Simulation summary

- rutile-type tungsten(IV) oxide, (001) biaxial strain, ε = +1.6%: PBE calculated bandgap 0.00 eV
- ScInAl2O6 (space group R3): rSCAN calculated bandgap 4.45 eV
- CsCl-type thallous iodide: HSE06 calculated bandgap 2.06 eV [lab value: TlI (Cmcm): band gap = 2.8 eV]
- filled skutterudite LaRu4P12, ε = +1% along [001], all other strain components zero: r2SCAN calculated bandgap 0.00 eV [lab value: unstrained LaRu4P12 (filled skutterudite, Im-3): band gap = 0 eV (a metal, no gap)]
- wurtzite GaSb (space group P63mc): PBEsol+D3(BJ) calculated bandgap 0.17 eV [lab value: GaSb (P63mc): band gap = 0.84 eV (nanostructure, monochromated valence EELS onset)]
- Pd3Nb2Se8 (space group Pbam, orthorhombic): rev-vdW-DF2 calculated bandgap 0.55 eV
- layered alpha-lithium metaaluminate, (0001) biaxial strain, ε = -1%: HSE06@PBE calculated bandgap 8.62 eV
- In2GaP3 (space group I-4m2, tetragonal), (110) biaxial strain, ε = -2%: HSE06@PBE calculated bandgap 1.63 eV
- S (space group P3221), +1.5% biaxial strain in the (0001) plane, other dimensions held: rev-vdW-DF2 calculated bandgap 1.88 eV [lab value: unstrained S (Fddd): band gap = 2.5 eV]
- Sn2Si2CGe3 (space group Amm2, orthorhombic), +1.5% strain applied along the [010] axis: PBEsol calculated bandgap 0.00 eV
- CsAgO (space group I4/mmm), started as I-4m2: HSE06@PBE calculated bandgap 2.95 eV
- AlB2N3 (space group Cmcm, orthorhombic): HSE06@PBE calculated bandgap 4.77 eV